Simulation summary

In experiments on In2Ge2O7 (C2/m), the volume is 12.73 Å³/atom (300 K, diffraction). thortveitite-type In2Ge2O7 [C2/m] was studied in PBEsol, where its volume equals 13.0 Å³/atom.
In experiments on SrZnF4 (I41/a), the volume is 14.42 Å³/atom (diffraction). Within PET-MAD-S 1.6 (machine-learned potential), SrZnF4 [Cmc21] is found to have a volume of 13.7 Å³/atom.
Experimentally, NiFe (P4/mmm) at ambient pressure has a volume of 11.49 Å³/atom (diffraction). L10 NiFe [P4/mmm] (at p = 20 GPa) was studied in PBE, where its volume equals 10.4 Å³/atom.
Within PBE, Ti5Al2C3 MAX phase (-3% (0001) biaxial strain) is found to have a volume of 12.7 Å³/atom.
Within PET-OMat-S (machine-learned potential), VCr2O6 [Cmmm] is found to have a volume of 10.2 Å³/atom.
La3FeAl2O9 [Cmmm] (+3% (001) biaxial strain) was studied in MACE-MPA-0 (machine-learned potential), where its volume equals 11.9 Å³/atom.
Measurements on Sn (Fd-3m) find a volume of 34.19 Å³/atom (diffraction). α-Sn [Fd-3m] was studied in r2SCAN, where its volume equals 35.2 Å³/atom.
NiCrAlO4 [Imma] was studied in PBE+U, where its volume equals 10.2 Å³/atom.
Within rev-vdW-DF2, W2Mo2Se3Te5 [P3m1] (+0.8% (0001) biaxial strain) is found to have a volume of 23.8 Å³/atom.
When unstrained La3AgSiS7 (P63) is measured, the volume is 22.67 Å³/atom (293 K, diffraction). Within r2SCAN, La3AgSiS7 [P63] (-2.25% [0001] uniaxial strain) is found to have a volume of 22.9 Å³/atom.
AgCu2AuSn2 [I4mm] (at p = 3 GPa) was studied in PBEsol, where its volume equals 17.3 Å³/atom.
AuIn [P3m1] was studied in PW91, where its volume equals 24.2 Å³/atom.
Cs2MgH2F2 [I4/mmm] (+3% [001] uniaxial strain) was studied in LDA, where its volume equals 18.0 Å³/atom.
Within PET-OMat-S (machine-learned potential), AgCu5Sb2 [Amm2] (-2% (001) biaxial strain) is found to have a volume of 15.9 Å³/atom.
ordered Si0.5Ge0.125Sn0.375 [Cmm2] (-0.8% (001) biaxial strain) was studied in r2SCAN, where its volume equals 25.2 Å³/atom.
ScAl4BN6 [P3m1] (at p = 1.5 GPa) was studied in PBEsol, where its volume equals 10.3 Å³/atom.